When Sr2Ca4La [#156] is calculated with MACE-MPA-0 (machine-learned potential), the formation energy from the elements is 0.05 eV per atom.

When ZrTa2WC4 [I-4m2] is calculated with DFT-PBEsol, the formation energy from the elements is -0.54 eV per atom.

When Sc4Sb3Te [#65] is calculated with DFT-r2SCAN, the formation energy from the elements is -1.20 eV per atom.

When BeMg2Te2Se [#8] is calculated with AM05 (remark: doubtful: it includes the strain energy of another functional's geometry), the formation energy from the elements is -0.66 eV per atom.

When K3RbGe2I8 [#38] is calculated with DFT-r2SCAN, the formation energy from the elements is -1.20 eV per atom.

When Cs2NbCl4Br2 [#139] is calculated with TPSS (remark: doubtful: it includes the strain energy of another functional's geometry), the formation energy from the elements is -1.58 eV per atom.

When CaFeC [#129] is calculated with mBEEF (remark: doubtful: it includes the strain energy of another functional's geometry), the formation energy from the elements is 0.01 eV per atom.

When V2WSi2 [#127] is calculated with DFT-r2SCAN, the formation energy from the elements is -0.40 eV per atom.

When Nb4C5 [#87] is calculated with DFT (LDA) (remark: doubtful: it includes the strain energy of another functional's geometry), the formation energy from the elements is -0.04 eV per atom.

We ran DFT-HSE06 on LaRh2NiGa4 [#166] (remark: doubtful: it includes the strain energy of another functional's geometry) and found that its formation energy from the elements is -0.77 eV per atom.

When TeP2O6Cl2 [#147] is calculated with rev-vdW-DF2, the formation energy from the elements is -1.63 eV per atom.

We ran BEEF-vdW on BaCuSn [#129] (remark: doubtful: it includes the strain energy of another functional's geometry) and found that its formation energy from the elements is -0.39 eV per atom.

When PbGaBO4 [#62] is calculated with DFT-HSE06 (remark: doubtful: it includes the strain energy of another functional's geometry), the formation energy from the elements is -1.99 eV per atom.

We ran DFT-r2SCAN on Cu2HgSnSeS3 [#8] and found that its formation energy from the elements is -0.37 eV per atom.

We ran DFT-r2SCAN on NiPd3Cu2Sn2 [#47] and found that its formation energy from the elements is -0.25 eV per atom.

When VCr7 [I4/mmm] is calculated with vdW-DF2 (remark: doubtful: it includes the strain energy of another functional's geometry), the formation energy from the elements is 0.01 eV per atom.

We ran OFR2 on β-molybdenum(IV) telluride (remark: doubtful: it includes the strain energy of another functional's geometry) and found that its formation energy from the elements is -0.29 eV per atom. In experiments on it, the formation enthalpy is -84 kJ/mol, or -0.2902 eV/atom (powder, 298.15 K, quoted from O'Hare and Hope).

When Sr2AlO4 [#139] is calculated with DFT-r2SCAN, the formation energy from the elements is -2.90 eV per atom.

We ran DFT-PBEsol on Cs2SCl4Br2 [#139] and found that its formation energy from the elements is -1.10 eV per atom.

When LaAsP [#14] is calculated with DFT-HSE06 (remark: doubtful: it includes the strain energy of another functional's geometry), the formation energy from the elements is -1.22 eV per atom.

We ran OFR2 on Nb2CrB2 [#127] and found that its formation energy from the elements is -0.68 eV per atom.

We ran DFT-r2SCAN on Li12Ta3BiO16 [R3m] and found that its formation energy from the elements is -2.44 eV per atom.

We ran DFT-HSE06 on Zn2SnSe2S2 [#3] and found that its formation energy from the elements is -0.66 eV per atom.

We ran r2SCAN+rVV10 on ScPdAg [#107] (remark: doubtful: it includes the strain energy of another functional's geometry) and found that its formation energy from the elements is -0.60 eV per atom.